At the PBE level, tetragonal Cu2MnSnTe4 [I-42m, no. 121] shows a density of states N(E) averaged over approximately EF ± 0.2 eV of 0.286 states/eV per atom, a spin polarisation of the electronic states near the Fermi level of 2.15 % and a largest single-site spin moment (m_max) of 4.424 Bohr magnetons. At the PBEsol level, Hf8Al4CN3 [P-3m1] shows an average volume per atom of 15.6 Å³ per atom. According to PBE, trigonal ordered Sn0.25Si0.75 [P3m1, no. 156] (on the lattice of GeSi3) has a density of states N(E) averaged over approximately EF ± 0.2 eV of 0.103 states/eV per atom, a G_VRH of 39.37 GPa, an E_VRH of 105.8 GPa, a c11 of 165.3 GPa, a c12 of 98.13 GPa and a c13 of 66.91 GPa. According to PBE+U, orthorhombic In2CrFe3O9 [Ama2, no. 40] has an a-axis length of 12.22 angstrom, a length of lattice vector b of 5.772 angstrom and a unit cell dimension c of 10.01 angstrom. At the PBE level, cinnabar-phase cadmium telluride (+3% biaxial strain in the (10-10) plane, other dimensions held) (remark: doubtful) shows a strain energy Es of 14.55 meV/atom. According to PBEsol, hcp rhodium (+2.4% uniaxial strain along [11-20]) has a density of states N(E) averaged over approximately EF ± 0.2 eV of 1.772 states/eV per atom, a strain energy Es of 8.727 meV/atom and a uniaxial stress (tension positive) of 8.154 GPa. At the MACE-MPA-0 (machine-learned potential) level, tetragonal ordered Sc0.5Al0.5N [P4/mmm, no. 123] shows a lowest ω_opt(Γ) (< 0 if imaginary) of 120.7 cm⁻¹. At the PET-MAD-S 1.6 (machine-learned potential) level, monoclinic HfTa2NbC4 [Cm, no. 8] shows a lowest ω_opt(Γ) (< 0 if imaginary) of 88.59 cm⁻¹. According to PBE, Cu2InAlO4 [P-3m1] has an average volume per atom of 12.2 Å³ per atom. According to GW (G0W0@PBEsol), h-BN [P63/mmc] (-3% biaxial strain in the (0001) plane) has a calculated band gap of 5.40 eV. Experimentally, unstrained BN (hexagonal, P63/mmc) has a band gap of 5.9 eV. At the SevenNet-0 (machine-learned potential) level, trigonal gadolinium aluminate [P3m1, no. 156] shows a bulk modulus B0 of 47 GPa. Measurements on GdAlO3 (orthorhombic perovskite, Pnma) find a bulk modulus of 191 GPa (single crystal, single-crystal XRD). According to HSE06@PBE, trigonal MgZn2O3 [P3m1, no. 156] (P3m1 order with 17% unlike pairs) has a calculated minimum direct energy gap of 2.872 eV. In experiments on MgZn2O3 (alloy, P63mc), the band gap is 3.99 eV (film, optical transmission). According to HSEsol, cubic LiBiHfTiO6 [F-43m, no. 216] (at 3 GPa) has a calculated band gap of 2.43 eV. According to r2SCAN+rVV10, Cr3RuCN3 [P3m1] has an E_f of -0.21 eV per atom. At the PBE level, monoclinic ordered In0.5Al1.5O3 [Cm, no. 8] shows an E_f of -2.52 eV per atom. According to LDA, bütschliite K2CaC2O6 (-1% biaxial strain in the (0001) plane) has an effective mass of electrons of 0.96 mₑ.